{"compound": "Ga2Al2AsSb3", "space_group": "P3m1", "system": "-1% isotropic strain within the (11-20) plane", "method": "DFT-LDA", "volume [Å³ per atom]": 26}
{"compound": "MgZn2SSe2", "space_group": "P3m1", "method": "PBE0", "volume [Å³ per atom]": 19}
{"compound": "Pb4CdSTe4", "space_group": "R3m", "method": "r2SCAN meta-GGA", "volume [Å³ per atom]": 32}
{"compound": "Ti3Ni2Ga", "space_group": "P4/mmm", "method": "PET-OMat-S (machine-learned potential)", "volume [Å³ per atom]": 14}
{"compound": "Ti3Se2Te4", "space_group": "P-3m1", "method": "r2SCAN+D3(BJ)", "volume [Å³ per atom]": 25}
{"compound": "CsVF3", "space_group": "Pm-3m", "method": "DFT (PBEsol)", "volume [Å³ per atom]": 15}
{"compound": "BiAgSeS", "space_group": "P3m1", "method": "HSE06 hybrid DFT", "volume [Å³ per atom]": 26}
{"compound": "iodine trichloride", "space_group": "P-1", "system": "P = 6 GPa", "method": "rVV10", "volume [Å³ per atom]": 24, "measured": "ICl3 (P-1) at ambient pressure: volume 29.24 Å³/atom (123 K, diffraction)"}
{"compound": "VSTe", "space_group": "P3m1", "method": "DFT-LDA", "remark": "doubtful", "volume [Å³ per atom]": 20}
{"compound": "CaAu2As2", "space_group": "I4/mmm", "method": "r2SCAN meta-GGA", "volume [Å³ per atom]": 21}
{"compound": "CsAlSeS", "space_group": "Ama2", "system": "uniaxial strain ∥ [001]: +0.5%", "method": "r2SCAN meta-GGA", "volume [Å³ per atom]": 37}
{"compound": "ZnAlBO4", "space_group": "I-4", "method": "r2SCAN meta-GGA", "volume [Å³ per atom]": 10}
{"compound": "PdAuSn4", "space_group": "P4/mmm", "method": "OFR2", "volume [Å³ per atom]": 23}
{"compound": "Zr6Ga2FeN3", "space_group": "C2/m", "method": "r2SCAN+rVV10", "volume [Å³ per atom]": 16}
{"compound": "SrTiGe", "space_group": "P4/nmm", "method": "DFT (PBEsol)", "volume [Å³ per atom]": 27}
{"compound": "BaSnS3", "space_group": "R-3c", "method": "vdW-DF-C09", "volume [Å³ per atom]": 25}